Task: estimate the PBEsol result for TaNbSe8 [P422].
Answer: volume per atom 22.1 Å³/atom

Q: What does r²SCAN give for PbSi7C8 [P3m1] (at 20 GPa) (remark: without LO-TO splitting)?
A: The highest Γ-point phonon frequency is 1047 cm-1.

Q: What does LDA give for Li$_3$PS$_2$Se$_2$ [Fmm2] (remark: doubtful: it relaxed to a cell whose proportions differ from the given one's by over 8%)?
A: The direction-averaged hole mass m$_h$ (harmonic mean) is 0.627 m_e.

Q: What does PBEsol give for tetragonal PbTiO$_3$ [P4mm] (+1% biaxial strain in the (001) plane)?
A: The calculated electronic band gap is 1.64 eV.

Q: What does PBE give for Ba2ZrTiO6 [P4/mmm]?
A: The volume per atom is 14.2 Å³/atom.

Task: estimate the r²SCAN result for Ga$_6$AlSb$_7$ [Imm2] (-0.5% biaxial strain in the (001) plane).
Answer: length of lattice vector a 4.326 angstrom, lattice constant b 30.25 angstrom, cell length c 6.161 angstrom, ρ$_{calc}$ 5.346 g/cc, ⟨d$_{NN}$⟩ 2.652 angstrom and d$_{min}$(Sb–first shell) 2.650 angstrom

Task: estimate the MACE-MPA-0+D3(BJ) (machine-learned potential) result for ordered AlSe$_{0.5}$S$_{0.5}$ [P-6m2] (+2.25% biaxial strain in the (0001) plane).
Answer: volume per atom 23.5 Å³/atom

Q: What does EAM (force field) give for CoCu$_3$ [R-3m]?
A: The elastic stiffness coefficient c$_{44}$ is 44.70 GPa, the polycrystalline Poisson's ratio ν (Hill average) is 0.323, the longitudinal sound speed in the polycrystalline material is 4.815 km/s, the aggregate shear-wave velocity V$_S$ is 2.460 km/s and the Θ$_D$ (elastic) is 361.9 K.

Task: estimate the HSE06 result for Sc2H3P3O9 [P63/m] (+1.5% biaxial strain in the (0001) plane).
Answer: calculated direct gap E$_g$,dir 6.651 eV

Q: What does PW91 give for FeMnCuNi [Pmmm] (remark: not the ground state)?
A: The magnetic moment per atom is 1.53 Bohr magnetons per atom.

Task: estimate the PBEsol result for A15 V$_3$Al (spins alternating (111) planes).
Answer: density of electronic states g(E) within roughly 0.2 eV on either side of the Fermi level 1.442 states/eV per atom and largest local spin magnetic moment μ$_{spin}$ 0.000 μ_B

Q: What does PBEsol give for alpha′-Ag3In [Pm-3m] (at 20 GPa)?
A: The softest optical mode frequency at q = 0 (negative if unstable) is 136.7 cm-1.

Q: What does PBE+U give for MnTeO$_3$ [Pnma]?
A: The largest local spin magnetic moment μ$_{spin}$ is 4.620 μ_B.

Q: What does optB88-vdW give for In8WSSe6 [P3m1] (at 0.5 GPa)?
A: The density of electronic states g(E) within roughly 0.4 eV on either side of the Fermi level is 0.270 states/eV per atom.

Q: What does PBE give for LaNbO$_4$ [P-4m2] (on the lattice of YNbO4) (remark: without LO-TO splitting)?
A: The highest Γ-point phonon frequency is 700 cm-1.
As measured, unstrained LaNbO4 (monoclinic fergusonite, C2/c) has a highest zone-centre phonon of 803.4 cm⁻¹ (powder, 300 K, Raman spectroscopy).

Q: What does PET-MAD-S 1.6 (machine-learned potential) give for HfZrN2 [Pmma] (-3.6% biaxial strain in the (010) plane)?
A: The volume per atom is 11.1 Å³/atom.